DFT-r2SCAN run on Cu3Ir4Ga2 (P-3m1) (remark: without LO-TO splitting) finished: highest Γ-point phonon frequency = 231 cm^-1
rVV10 run on S (P3221) (remark: doubtful: it relaxed to a cell whose proportions differ from the given one's by over 8%; without LO-TO splitting) finished: highest Γ-point phonon frequency = 472 cm^-1; vs measured: S (Fddd): highest zone-centre phonon 476.8 cm⁻¹ (vibrational spectroscopy below 20 K)
DFT-r2SCAN run on ordered Co2Si0.5Ge0.5 (Imma) (remark: without LO-TO splitting) finished: highest Γ-point phonon frequency = 419 cm^-1
DFT-PBEsol run on Ba2SrNAs (P4/mmm) (remark: without LO-TO splitting) finished: highest Γ-point phonon frequency = 164 cm^-1
DFT-r2SCAN run on RbCaSbI6 (P312) (remark: without LO-TO splitting) finished: highest Γ-point phonon frequency = 185 cm^-1
DFT-r2SCAN run on BaPb3O4 (I4mm) (remark: without LO-TO splitting) finished: highest Γ-point phonon frequency = 466 cm^-1
DFT-r2SCAN run on MgHg6Se5Te2 (R3m), biaxial ε_∥ = -1.6%, (0001) plane (remark: without LO-TO splitting) finished: highest Γ-point phonon frequency = 311 cm^-1
DFT-r2SCAN run on ordered In0.5Ga0.5S (P21/m) (remark: without LO-TO splitting) finished: highest Γ-point phonon frequency = 430 cm^-1
PBEsol+U run on NiSnF6 (R-3), at p = 2.5 GPa (remark: without LO-TO splitting) finished: highest Γ-point phonon frequency = 571 cm^-1
DFT-HSE06 run on RbCuCl2 (P4/nmm) (remark: without LO-TO splitting) finished: highest Γ-point phonon frequency = 242 cm^-1
DFT-r2SCAN run on InGa6As5Sb2 (Imm2), +1% biaxial strain in the (001) plane (remark: without LO-TO splitting) finished: highest Γ-point phonon frequency = 261 cm^-1
DFT-PBEsol run on MgYScAl (F-43m) (remark: without LO-TO splitting) finished: highest Γ-point phonon frequency = 259 cm^-1
r²SCAN+D3(BJ) run on InAl2S3 (C2/m) (remark: without LO-TO splitting) finished: highest Γ-point phonon frequency = 484 cm^-1
DFT-PBEsol run on ordered Mg0.375Cd0.125Zn0.5S (P3m1) (remark: without LO-TO splitting) finished: highest Γ-point phonon frequency = 413 cm^-1
DFT-r2SCAN run on Ca2HgO3 (R-3m), cell parameters taken from Cd2HgO3 (remark: without LO-TO splitting) finished: highest Γ-point phonon frequency = 712 cm^-1
DFT-r2SCAN run on ordered Zn0.2Cd0.8S0.2Se0.2Te0.6 (Cm), cell parameters taken from Mg4ZnSSeTe3 (remark: without LO-TO splitting) finished: highest Γ-point phonon frequency = 278 cm^-1
DFT-r2SCAN run on NbNi3 (Pmmn), ε_biax = +1.6% in the (010) plane, all other strains zero (remark: without LO-TO splitting) finished: highest Γ-point phonon frequency = 253 cm^-1
HSEsol run on PtIn2 (Fm-3m), +3% shear strain between [110] and [001] (remark: without LO-TO splitting) finished: highest Γ-point phonon frequency = 149 cm^-1
PET-OMat-S (machine-learned potential) run on Sc2TeS (R3m), -1% biaxial strain in the (11-20) plane (remark: without LO-TO splitting) finished: highest Γ-point phonon frequency = 335 cm^-1
DFT-HSE06 run on SrAsH (P21/m) (remark: without LO-TO splitting) finished: highest Γ-point phonon frequency = 2002 cm^-1
SevenNet-0 (machine-learned potential) run on Ca2MgNAs (P4/mmm) (remark: without LO-TO splitting) finished: highest Γ-point phonon frequency = 442 cm^-1
SevenNet-0 (machine-learned potential) run on Ti2GeN (R-3m) (remark: without LO-TO splitting) finished: highest Γ-point phonon frequency = 552 cm^-1
DFT-r2SCAN run on AlB2-type HfB2, uniaxial [1-100] strain of +1% (remark: without LO-TO splitting) finished: highest Γ-point phonon frequency = 811 cm^-1
DFT-HSE06 run on Sr2MnSnO6 (I4/m) (remark: without LO-TO splitting) finished: highest Γ-point phonon frequency = 801 cm^-1